crystal & space group & system & experiment & method & remark & result \\
\hline
hexagonal MgTe2Ti & P6_3/mmc & - & - & PBEsol & without LO-TO splitting & highest optical phonon frequency at Γ 269 cm⁻¹ \\
tetragonal Ga5IrZr & P4/mmm & (001)-plane biaxial strain: +2% & - & r²SCAN & - & out-of-plane strain normal to (001) -1.693 % \\
monoclinic CaF12Ni4Sr & C2/m & - & - & PBEsol & - & cell volume per atom 13.1 A^3/atom \\
Fe7Co2Al3 & Cm & - & - & r²SCAN & - & density of states within about 0.4 eV of the Fermi energy 0.669 states/eV per atom; spin polarization near the Fermi level -48.06 %; largest atomic spin magnetic moment 2.627 μB \\
orthorhombic Be4CdS3Te2 & Imm2 & - & - & LAK & - & hole eff. mass (directional harmonic avg.) 0.452 mₑ \\
2H-S2Ta & - & - & volume = 19.18 Å³/atom (diffraction) & HSE06+D3(BJ) & - & cell volume per atom 18.4 A^3/atom \\
ordered SnSe0.5Te0.5 & - & 2D sheet, +2.4% in-plane biaxial strain & - & MS2 & - & E_vac − E_VBM 4.46 eV \\
LiNbO3-type ZnSnO3 & R3c & +0.75% biaxial strain in the (11-20) plane & - & PBEsol+D3(BJ) & - & me* 0.18 mₑ \\
rhombohedral ClLi4N & R-3m & (10-10)-plane biaxial strain: -1.5% & - & PET-OMat-S+D3(BJ) (machine-learned potential) & - & strain energy 1.817 meV atom⁻¹; average of the two in-plane principal stresses (tension taken as positive) -1.667 GPa \\
orthorhombic BrClPb & Cmmm & - & - & rev-vdW-DF2 & - & hole eff. mass (directional harmonic avg.) 1.171 mₑ \\
trigonal MgMn7S4Se4 & P3m1 & - & - & PBEsol+DMFT & not the ground state & highest long-lived on-site d-electron moment in the paramagnetic (PM) phase 4.815 μB; largest instantaneous d-electron local moment 4.834 μB \\
Ag2Mn2TiSe6 & P-31m & - & - & MACE-MPA-0 (machine-learned potential) & - & single-crystal elastic constant C44 4.79 GPa; Poisson's ratio (Hill) 0.428; longitudinal wave speed cL in a polycrystal 3.269 km/s; transverse sound velocity vt of the polycrystalline aggregate 1.159 km/s; θD from the mean sound velocity 141.1 K \\
orthorhombic Al2Se3 & Pna2_1 & +1.6% uniaxial deformation along [100], cell otherwise fixed & unstrained Al2Se3 (defect wurtzite, P63mc): band gap = 3.1 eV (300 K) & HSE06 & - & calculated E_gap 1.76 eV \\
CdI2-type HfS2 & - & uniaxially strained by -1% along [0001] & - & rev-vdW-DF2 & - & hole eff. mass (directional harmonic avg.) 0.665 mₑ; strain energy 0.391 meV atom⁻¹; uniaxial stress (+ tensile, − compressive) -0.424 GPa \\
trigonal PtSe4Ta & P-3m1 & ordered P-3m1 structure with 0% unlike-atom pairs & - & r2SCAN+D3(BJ) & - & cell volume per atom 22.2 A^3/atom \\
orthorhombic BCTaW2 & Pmc2_1 & - & - & PBEsol & - & mass density 16.41 g/cm³; mean nearest-neighbour (NN) spacing 2.326 Å; a-axis length 3.021 Å; lattice constant b 6.152 Å; unit cell dimension c 6.223 Å; mean W-site bond distance (CN = 6) 2.362 Å \\
tetragonal Pd8W & I4/mmm & - & - & MS1 & doubtful: it includes the strain energy of another functional's geometry & enthalpy of formation -0.14 eV per atom \\
Pb2YNbO6 & C2/m & - & - & r²SCAN & - & onset of the high-absorption region (α ≥ 10/μm) 3.585 eV; reflectance at 589 nm 20.04 %; refractive index at 589 nm 2.621; 589 nm extinction coefficient 0.000; refractive index at 193 nm 2.126; 193 nm extinction coefficient 1.676 \\
trigonal CoO6PdSr & P-31m & - & - & PBEsol & doubtful: a missing or small moment may come from starting with too little spin, or none & density of states within about 0.4 eV of the Fermi energy 0.689 states/eV per atom; spin polarization near the Fermi level -18.87 %; relative energy E_rel (reference: P312 ordering) 11.78 meV atom⁻¹ \\
monoclinic CrSi & P2_1/c & uniaxially strained by -1% along [100] & unstrained CrSi (B20, P213): density = 5.38 g/cm³ & r²SCAN & - & a-axis length 4.426 Å; lattice constant b 4.450 Å; unit cell dimension c 5.312 Å; mass density 5.707 g/cm³; mean nearest-neighbour (NN) spacing 2.358 Å; shortest bond length from Si to its first coordination sphere 2.358 Å \\
trigonal Al2Fe3Ge & P-3m1 & - & - & PBEsol & - & magnetic moment 0.17 μB per atom \\
AlB2-type CrB2 & P6/mmm & +1% biaxial strain in the (0001) plane & unstrained CrB2 (P6/mmm): band gap = 0 eV (a metal, no gap) & r²SCAN & - & calculated E_gap 0.00 eV \\
NiAgCu2In2 & P3m1 & - & - & PBEsol & without LO-TO splitting & highest optical phonon frequency at Γ 199 cm⁻¹ \\
BaSr3O8 & Fmmm & - & - & evGW0@PBEsol & - & calculated lowest direct band-gap energy E_dir 5.203 eV \\
monoclinic C2H4P4 & Cc & - & - & HSE06+D3 & - & calculated lowest direct band-gap energy E_dir 3.113 eV \\
MgCdCu4O6 & Pmm2 & - & - & PBEsol+U & - & density of states within about 0.4 eV of the Fermi energy 0.319 states/eV per atom \\
monoclinic CuF6Rh & C2/m & ordered C2/m structure with 33% unlike-atom pairs & - & r2SCAN+rVV10 & - & enthalpy of formation -1.71 eV per atom \\
BaMgAg2Al & I-4m2 & -0.5% uniaxial strain along [110] & - & r²SCAN & - & mean transverse strain ε_trans 0.202 % \\
Au3AsSe3 & R3c & - & - & r²SCAN & - & mass density 8.819 g/cm³; mean nearest-neighbour (NN) spacing 2.440 Å; a-axis length 11.30 Å; unit cell dimension c 9.216 Å; mean Au-site bond distance (CN = 3) 2.757 Å \\
rhombohedral HgPb3Se5Sn & R3m & - & - & evGW0@r2SCAN & - & calculated E_gap 0.50 eV \\
cubic HgI & Pm-3m & under 0.5 GPa & - & MACE-MPA-0 (machine-learned potential) & doubtful: it includes the strain energy of another functional's geometry & enthalpy relative to the I4/mmm phase 288.4 meV atom⁻¹ \\
cubic AgInSn & F-43m & - & - & WC & - & cell volume per atom 25.1 A^3/atom \\